DFT results

According to DFT (r2SCAN), Sr2CoZnO2Se2 (P3m1) (remark: not the ground state) has a CBM effective mass of 2.10 m₀. According to mBEEF, YTi3 (Cmcm) (remark: doubtful: it includes the strain energy of another functional's geometry) has a ΔEf of 0.24 eV atom⁻¹. According to DFT-PBEsol, cubic strontium fluoride (Fm-3m, No. 225) has a compression modulus of 74 GPa. In experiments on SrF2 (Fm-3m), the bulk modulus is 70 GPa (cubic, polycrystal, 293 K). At the DFT (r2SCAN) level, the zirconium nickel silicide ZrNi2Si2 (I4/mmm, No. 139) (biaxial ε∥ = -1.5%, (110) plane) shows an atomic volume of 13.3 Å3/atom. When unstrained ZrNi2Si2 (I4/mmm) is measured, the volume is 13.61 Å³/atom (diffraction). At the r2SCAN+rVV10 level, Mo2RuNi (Pmmm) shows an average DOS within approximately ±0.2 eV of the Fermi level of 0.882 states/eV per atom and a Fermi velocity averaged over the Fermi surface of 3.691 10⁵ m/s. At the DFT-PBEsol level, intermetallic SrNiAuCd (R3m, No. 160) (remark: without LO-TO splitting) shows a highest phonon wavenumber at q = 0 (without LO–TO splitting) of 197 cm⁻¹. According to PET-OMat-S (machine-learned potential), the rhenium nitride Re3N (P-6m2, No. 187) has a lowest zone-centre optic mode frequency (negative when imaginary) of 119.2 cm⁻¹. At the TASK level, YVO4 (I41/amd) (+1.5% uniaxial strain along [001]) shows a calculated bandgap energy of 3.74 eV. As measured, unstrained YVO4 (zircon, I41/amd) has a band gap of 3.8 eV (single crystal, optical absorption and reflectance). According to DFT-PBEsol, Zn4SeS2Te (I-4, No. 82) (biaxial ε∥ = +1%, (100) plane) has an atomic volume of 22.1 Å3/atom. According to rVV10, ordered TiS0.5Se1.5 (P-1, No. 2) (remark: without LO-TO splitting) has a highest phonon wavenumber at q = 0 (without LO–TO splitting) of 334 cm⁻¹. At the PET-MAD-S 1.6 (machine-learned potential) level, CsLaS2 (R3m) shows a ΔEf of -2.22 eV atom⁻¹. According to DFT (r2SCAN), Au2Ga2Se3S (Cm) has a Se–neighbour distance averaged over the 3 closest atoms of 2.465 Å and a S–neighbour distance averaged over the 3 closest atoms of 2.351 Å.